* rock-salt MgO, (110) surface, d_slab = 14.9 Å: DFT (r2SCAN) electron affinity (EA) 2.09 eV; vs observed: MgO (Fm-3m): electron affinity 1 eV
* wurtzite ZnSe (space group P63mc), (10-10) surface, 13.8 Å film: DFT (LDA) electron affinity (EA) 4.06 eV; vs observed: ZnSe (cubic, F-43m): electron affinity 4.09 eV
* B27-TiB, (010) surface, d_slab = 9.1 Å: LDA (VWN) theoretical band gap 0.00 eV; vs observed: bulk TiB (Pnma): band gap 0 eV (a metal, no gap)
* AsI3 (space group P-31m), sheet, 2 layers: PET-OMat-S+D3(BJ) (machine-learned potential) energy of cleavage 0.21 J/m^2
* Li4CaMgSi2 (space group R3m), (11-20) surface, d_slab = 6.7 Å: r²SCAN+D4 electron affinity (EA) 3.14 eV
* cubic SnTe: DFT (LDA) average volume per atom 30.5 Å³/atom; vs observed: volume 31.45 Å³/atom (diffraction)
* ordered Ge0.7Si0.3 (space group Cm): DFT-PBEsol unit cell dimension a 6.867 Å, b 19.82 Å, cell parameter along the c axis 3.968 Å
* ReVS3Te (space group Pmn21): HSE03 theoretical band gap 0.59 eV
* TiWCN (space group P3m1): MACE-MPA-0 (machine-learned potential) Hill-averaged shear modulus GH 75.71 GPa, polycrystalline Young's modulus (Hill) 209.2 GPa, elastic constant C11 502.7 GPa, elastic constant C12 199.6 GPa, elastic constant C13 179.7 GPa, elastic constant C33 524.9 GPa
* Tl2Ga2TeSe3 (space group Fmm2): DFT-PBEsol ΔHf -0.47 eV/atom
* In2GaAs2Sb (space group Imm2), (100) surface, d_slab = 8.8 Å: DFT-PBE theoretical band gap 0.87 eV
* Nb2W2CN3 (space group Pm), Mo dopant on a W site (next to 2 C and 4 N), substitution level 1/6: DFT-PBE (remark: doubtful: it includes the strain energy of another functional's geometry) energy of substitution -0.22 eV
* SnGe2O6 (space group C2), neutral interstitial Ge, 36-atom cell, chemical potentials of the pure elements: PBE+D3 (remark: doubtful: it includes the strain energy of another functional's geometry) energy of formation 1.05 eV
* AlVC2 (space group P63mc): DFT-PBEsol (remark: doubtful) hole eff. mass (directional harmonic avg.) 1.283 m_e
* InGa2Al2As5 (space group Imm2), Fe dopant on a Ga site (site 2 of 2), substitution level 1/6: DFT-PBE (remark: doubtful: the moment doesn't fit the electron count, so bands are partly filled on this k-mesh) total spin moment per cell 4.791 μ_B, largest local magnetic moment (spin contribution) 3.307 μ_B
* Sn2Se3S (space group R-3m): mBJ conduction-band effective mass 0.39 m_e
* Al3V3C4O4 (space group Pm): DFT (r2SCAN) D(E) averaged from about 0.4 eV below to about 0.4 eV above EF 0.193 states/eV per atom, spin polarization near the Fermi level 64.99 %, largest local magnetic moment (spin contribution) 1.119 μ_B
* B2 CoFe (space group Pm-3m), (110) surface, d_slab = 7.9 Å: DFT-PBE magnetic moment 2.22 Bohr magnetons per atom
* Ru2HgSi (space group P4/mmm), (110) surface, d_slab = 8.3 Å: DFT-PBEsol specific surface energy 1.76 J/m^2
* CaCdZn4Ge2 (space group R-3m), neutral Zn-on-Ge antisite, periodic cell with 32 atoms: DFT-PBE D(E) averaged from about 0.4 eV below to about 0.4 eV above EF 0.336 states/eV per atom
* NbWSe2Te2 (space group P-6m2): vdW-DF (remark: doubtful: it includes the strain energy of another functional's geometry) ΔHf -0.32 eV/atom
* In5Bi (space group R-3m), neutral In-on-Bi antisite, Bi-rich limit, 24-atom supercell: DFT-PBE energy of formation 0.05 eV
* 2H-LiNbS2 (space group P63/mmc): DFT-PBEsol theoretical Eg^dir 1.624 eV
* La4Te3SO4 (space group Cm): DFT-PBE ΔHf -2.46 eV/atom
* β-CoAl, Mo dopant on an Al site, substitution level 1/16: DFT-PBEsol unit cell dimension a 2.836 Å, average nearest-neighbor distance at the 8-coordinate dopant site 2.443 Å, volumetric strain based on volume per atom 1.407 %
* ordered GaTe0.75Se0.25 (space group P3m1), Sb dopant on a Te site (site 2 of 3), substitution level 1/12: HSEsol theoretical width of the largest electronic gap close to EF 0.734 eV, theoretical HOMO-LUMO gap 0.000 eV
* ZrAgGe (space group I4/mmm), (001) surface, 21.5 Å film: DFT-PBEsol theoretical band gap 0.00 eV
* α-PbO (space group P4/nmm), sheet, 3 layers: PBE0@PBE electron affinity (EA) 2.05 eV
* zinc-blende InP (space group F-43m), (110) surface, 16.7 Å film: DFT-PBEsol electron affinity (EA) 4.21 eV; vs observed: electron affinity 4.4 eV ((110) face, derived from the photoelectric threshold)
* rock-salt NaCl (space group Fm-3m), (001) surface, 5.6 Å film: DFT-PBEsol electron affinity (EA) 1.74 eV; vs observed: NaCl (Fm-3m): electron affinity 0.8 eV (published photoelectric threshold minus luminescence-excitation gap)
* NaLiB2O4 (space group Pc): SevenNet-l3i5 (machine-learned potential) ΔHf -2.29 eV/atom
* PbSnI4, 2D sheet: HSEsol theoretical band gap 2.72 eV